Computed values

tsumoite (bismuth monotelluride) / PBE+D3(BJ) / unit cell dimension a 4.427 Å / c-axis lattice parameter 23.80 Å / calculated density 8.301 g/cm3 / mean NN distance 3.103 Å / min. Te–1NN distance 3.076 Å / first-shell Te bond distance (max.) 3.251 Å [experiment: a = 6.47 Å (298 K), density = 8.16 g/cm³ (tsumoite, hexagonal)]
Sr2CaMoO6 [No. 225] / PBEsol / unit cell dimension a 8.208 Å / calculated density 4.891 g/cm3 / mean NN distance 2.134 Å
W2MoS5Se, isolated sheet, uniaxial strain εxx = +1%, x ∥ shortest lattice vector / LDA / theoretical minimum direct band gap 1.711 eV
GeZn2O3 [C2] / MACE-MPA-0 (machine-learned potential) / incompressibility 102 GPa
La5YO9 [No. 156], biaxially strained by +1.2% in the (0001) plane / PBE / energy relative to the unstrained structure 3.110 meV per atom / direction-averaged in-plane stress σip (positive for tension) 2.623 GPa
HfZr3O8 [P-4m2] / PBEsol / atomic volume 11 Å^3/atom
MoCo [P-6m2], on the lattice of MoRu / PW91 / DOS within ~0.2 eV of EF 1.149 states/eV per atom / Fermi-surface average of vF 3.504 10⁵ m/s / degree of spin polarisation around EF -14.84 % / largest single-site spin moment (m_max) 0.808 Bohr magnetons
niobium metal (Nb) [No. 229] / PBE / DOS within ~0.2 eV of EF 1.555 states/eV per atom / Fermi-surface average of vF 5.493 10⁵ m/s
Ni4GeSi3 [R3] / PBEsol / calculated density 7.045 g/cm3 / mean NN distance 2.360 Å / unit cell dimension a 6.363 Å / c-axis lattice parameter 7.899 Å / mean distance d_avg of the 13 nearest atoms from the Ni site 2.588 Å
Sr2TiSnO6 [P4/mmm] / r2SCAN / atomic volume 13 Å^3/atom
ScSe [P63mc] / PET-MAD-S 1.6 (machine-learned potential) (remark: doubtful: it includes the strain energy of another functional's geometry) / energy difference ΔE with respect to the P-3m1 phase 293.5 meV per atom
ordered In0.25Ga0.75Se0.75S0.25 [No. 156], +0.5% axial strain in the [0001] direction / LDA / atomic volume 24 Å^3/atom
Pd2Ni2GeSi3 [Pm], -2.4% biaxial strain in the (010) plane / PBE / first-shell Si bond distance (max.) 2.791 Å / lattice strain perpendicular to the (010) planes 3.756 %
HgBa2CoO4 [P4/mmm] / MACE-MPA-0 (machine-learned potential) / C44 16.44 GPa
Ru5Rh [No. 164], biaxially strained by +1.2% in the (0001) plane / PBE / energy relative to the unstrained structure 7.037 meV per atom / direction-averaged in-plane stress σip (positive for tension) 6.940 GPa / DOS within ~0.4 eV of EF 0.962 states/eV per atom
TaWMoAl [No. 216] / PBE / DOS within ~0.2 eV of EF 1.090 states/eV per atom / Fermi-surface average of vF 3.439 10⁵ m/s / GH 34.18 GPa / Young's modulus (Voigt–Reuss–Hill average) 97.30 GPa / C11 216.6 GPa / C12 209.9 GPa
Zr5Nb [No. 25] / PBE / DOS within ~0.2 eV of EF 1.134 states/eV per atom
BaCdPF [No. 129], biaxially strained by +3% in the (001) plane / HSE06@PBE / theoretical minimum direct band gap 1.604 eV
ordered Ba0.5Sr0.25Ca0.25TiO3 [No. 139], biaxially strained by +1% in the (110) plane / r2SCAN+rVV10 / energy relative to the unstrained structure 2.671 meV per atom / direction-averaged in-plane stress σip (positive for tension) 3.465 GPa
In2AsN [P-4m2], -3% biaxial strain in the (001) plane, other dimensions held / vdW-DF (remark: doubtful) / DOS within ~0.2 eV of EF 0.160 states/eV per atom
Pb2AsF [No. 31], lattice parameters set to Sn2AsF values / rev-vdW-DF2 (remark: doubtful: the gap is so narrow that the bands may be crossed or inverted) / theoretical band gap Eg 0.1 eV
paraelectric LN [No. 167], +3% biaxial strain parallel to (0001), zero out-of-plane strain / LDA / theoretical band gap Eg 2.4 eV [experiment: unstrained LiNbO3 (R3c): optical gap = 3.72 eV (single crystal, nominally pure, congruent composition (Li-deficient), optical transmission edge)]
C15 SrPd2 [No. 227], lattice parameters set to SrRh2 values / RPBE (remark: without LO-TO splitting) / maximum zone-center phonon frequency (no LO-TO splitting) 224 1/cm
Sc3PbC [No. 221], biaxially strained by -0.75% in the (001) plane / PET-MAD-S 1.6 (machine-learned potential) / atomic volume 19 Å^3/atom
Cs2LiAsBr6 [No. 123] / revPBE+D3(BJ) / atomic volume 32 Å^3/atom
CdHgZn2Se4 [P3m1], -1% biaxial strain in the (11-20) plane / PBE / lattice strain perpendicular to the (11-20) planes 0.997 %
potassium aurate (KAuO2) [No. 63], -2% axial strain in the [001] direction / PBE / atomic volume 20 Å^3/atom [experiment: unstrained KAuO2 (Pmmm): volume = 15.75 Å³/atom (diffraction)]
CoAu4 [No. 2] / PBEsol / DOS within ~0.4 eV of EF 0.844 states/eV per atom / largest single-site spin moment (m_max) 1.860 Bohr magnetons
HfTiO4 [Pmc21], +1.5% biaxial strain in the (100) plane / PBEsol / minimum optical phonon frequency ω_min at the Γ point (imaginary modes negative) 38.20 1/cm / mean high-frequency relative permittivity 3.683 / orientationally averaged refractive index in the long-wavelength limit 1.919 [experiment: HfTiO4 (orthorhombic, Pbcn): refractive index = 2.2 (film, at 550 nm, annealed, XPS Hf:Ti 0.38:0.62)]
ordered Cd0.75Zn0.25Te0.5Se0.5 [No. 6], biaxially strained by -0.75% in the (001) plane / PET-OMat-S (machine-learned potential) / atomic volume 31 Å^3/atom
Fe2CoNi5 [No. 47], biaxially strained by -1.6% in the (100) plane / PBEsol / net magnetic moment μ 1.3 μB/atom
ZrNi4As2 [No. 136], biaxially strained by -2% in the (001) plane / PBEsol / unit cell dimension a 6.852 Å / c-axis lattice parameter 3.793 Å / calculated density 8.873 g/cm3 / mean NN distance 2.373 Å / min. Zr–1NN distance 2.743 Å / first-shell Zr bond distance (max.) 3.113 Å